Computed values

According to DFT (PBEsol), Sn2Si3C3 [Pm] has a lowest optical phonon frequency at Γ (imaginary shown as negative) of 77.96 cm-1.
According to optB86b-vdW, NiGa2S4 [C2/m] has a largest local magnetic moment (spin contribution) of 1.135 Bohr magnetons.
According to AM05, Ag2Al2STeSe2 [C2] has a computed minimum vertical band gap of 1.470 eV.
According to r2SCAN meta-GGA, KRhTe2 [P-3m1] has a me* of 0.28 mₑ.
At the r2SCAN meta-GGA level, monoclinic ordered PbGe₀.₂₅Sn₀.₇₅ [P2, monoclinic] shows a volume of 36.9 Å^3/atom.
At the r2SCAN+D3(BJ)-ATM level, monoclinic ordered Cd₀.₂₅Zn₀.₇₅WO₄ [P2, monoclinic] shows a mean electronic dielectric constant ε∞ of 4.804 and a long-wavelength index of refraction (isotropic average) of 2.192.
At the sX-LDA level, Y6InBiO2 [Fm-3m] (+1% uniaxial strain along [110]) shows a mean density of states in a window of roughly ±0.2 eV centred on EF of 0.840 states/eV per atom.
At the DFT (PBEsol) level, cubic Mn₂CoGa [F4̄3m, cubic] (+0.8% biaxial strain in the (111) plane) (remark: doubtful) shows a mean density of states in a window of roughly ±0.2 eV centred on EF of 0.303 states/eV per atom, a Fermi-surface average of vF of 1.727 10⁵ m/s, a spin polarisation of the electronic states near the Fermi level of 79.43 %, a largest local magnetic moment (spin contribution) of 2.626 Bohr magnetons, an elastic strain energy of 1.947 meV per atom and a mean in-plane stress σ∥ (positive = tensile) of 3.370 GPa.
At the r2SCAN meta-GGA level, CaMgAl4 [F-43m] shows a lattice parameter a of 7.819 Å, a mass per unit volume of 2.394 g/cc and an average nearest-neighbor distance of 2.922 Å.
At the optB88-vdW level, Pt2AuAl [P4/mmm] shows a volume of 15.8 Å^3/atom.
At the DFT (PBEsol) level, tetragonal TaCu₂Ga₃ [P4/mmm, tetragonal] shows a mean density of states in a window of roughly ±0.2 eV centred on EF of 0.423 states/eV per atom, an intraband plasma frequency ωp (isotropic average) of 5.609 eV, an intraband plasma energy for polarisation parallel to the basal plane of 5.591 eV, an ωp ∥ c of 5.645 eV, a ⟨ρλ⟩ (orientational average) of 10.44 10⁻¹⁶ Ω m² and a basal-plane resistivity scaling figure of merit (ρ0λ) of 10.68 10⁻¹⁶ Ω m².
According to AM05, tetragonal Ga₂AlAs₃ [I4̄m2, tetragonal] has a volume of 23.3 Å^3/atom.
At the optPBE-vdW level, tetragonal Hf₄CoMg [P4/mmm, tetragonal] shows a mean density of states in a window of roughly ±0.4 eV centred on EF of 0.746 states/eV per atom, a spin polarisation of the electronic states near the Fermi level of -3.85 % and a largest local magnetic moment (spin contribution) of 0.629 Bohr magnetons.
According to DFT (PBEsol), NiAs-type BaO [P63/mmc] (-2.4% uniaxial strain along [1-100]) has a lowest optical phonon frequency at Γ (imaginary shown as negative) of 82.46 cm-1, a mean electronic dielectric constant ε∞ of 4.681 and a long-wavelength index of refraction (isotropic average) of 2.163. When unstrained BaO (Fm-3m) is measured, the electronic permittivity is 3.83 and the refractive index is 1.98 (at 589.3 nm, 293 K).
At the HSE06 hybrid DFT level, monoclinic SnCd₃STe₃ [Pm, monoclinic] shows a mean density of states in a window of roughly ±0.2 eV centred on EF of 0.079 states/eV per atom.
According to HSE06 hybrid DFT, A15 Nb₃Au has a volume of 17.6 Å^3/atom. When it is measured, the volume is 17.73 Å³/atom (diffraction).
At the r2SCAN meta-GGA level, tetragonal Sr₂MnO₂Cl₂ [I4/mmm, tetragonal] (remark: doubtful: it includes the strain energy of another functional's geometry) shows a formation enthalpy of -2.64 eV/atom.
At the HSE06 hybrid DFT level, tetragonal SrAgF₄ [I4/mcm, tetragonal] shows a computed band-gap energy of 0.00 eV.
According to r2SCAN meta-GGA, Ga4PAs2Sb [I-42m] has an orientationally averaged effective hole mass (harmonic average) of 0.144 mₑ.
At the r2SCAN meta-GGA level, orthorhombic ordered Mg₀.₂₅Cd₀.₇₅As₂ [C222, orthorhombic] shows a me* of 0.24 mₑ.
At the r2SCAN meta-GGA level, trigonal LiIrS₂ [P3̄m1, trigonal] (remark: doubtful) shows a me* of 0.59 mₑ.
At the HISS level, monoclinic Na₂YBiTe₃Se [Pm, monoclinic] shows a computed minimum vertical band gap of 2.489 eV.
According to DFT (PBEsol), orthorhombic ZrMoSiGe [Pmm2, orthorhombic] has a bulk modulus B of 153 GPa.
At the optPBE-vdW level, lithium niobate-type MgTiO₃ (+2% biaxial strain in the (10-10) plane) shows an elastic strain energy of 6.749 meV per atom and a mean in-plane stress σ∥ (positive = tensile) of 5.256 GPa.